DFT results

r²SCAN run on Ir2MgO6 (C2/m, no. 12) finished: heat of formation = -1.24 eV per atom
r²SCAN run on Mg2P2Se6 (R-3, no. 148) finished: cell volume per atom = 25.1 A^3/atom [expt.: volume = 23.91 Å³/atom (diffraction)]
GGA-PBE run on CoCrO3 (R32, no. 155) finished: magnetic moment per atom = 0.00 μB per atom
GGA-PBE run on Mn3IrPd2 (P4/mmm) finished: cell volume per atom = 14.2 A^3/atom